First-principles data

With DFT (PBE), we obtain for TlGaBi2 [P4/mmm] (-1.6% uniaxial strain along [100]) a volume of 29.6 Å³ per atom. With DFT (LDA), we obtain for Pb7S5Te2 [C2/m, #12] a calculated band gap of 0.23 eV. With DFT (PBE), we obtain for IrLaGe3 [I4mm, #107] (pressure: 2 GPa) a volume of 20.0 Å³ per atom. With DFT (PBEsol), we obtain for PtCu3 [Pm-3m] an energy of formation of -0.13 eV per atom. In the lab, PtCu3 (Pm-3m) shows a formation enthalpy of -43.2 kJ/mol, or -0.112 eV per atom. With DFT (LDA), we obtain for willemite-II Si3N4 [I-43d] (-2% biaxial strain in the (001) plane) a calculated band gap of 3.82 eV. Experiment gives unstrained Si3N4 (Fd-3m) a band gap of 5.05 eV. With PET-OMAD-S (machine-learned potential), we obtain for ZnCa2P2 [I4/mmm, #139] (remark: without LO-TO splitting) a top optical phonon of 423 cm⁻¹. Calculations on cubic perovskite HfCaO3 with DFT (r2SCAN) (remark: doubtful) yield a volume of 13.5 Å³ per atom. Calculations on HgCdS2 [F-43m, #216] with DFT (PBEsol) yield a density of 6.237 g/cm³, a mean distance to the nearest neighbour of 2.531 Å and a lattice constant a of 11.71 Å.